DFT results

rock-salt TiC (space group Fm-3m) by r²SCAN+D4 => volume per atom 10.1 A^3/atom; vs measured: volume 10.13 Å³/atom (diffraction)
A15 Mo3Ga (space group Pm-3n) by revPBE => volume per atom 15.5 A^3/atom; vs measured: volume 15.11 Å³/atom (300 K, diffraction)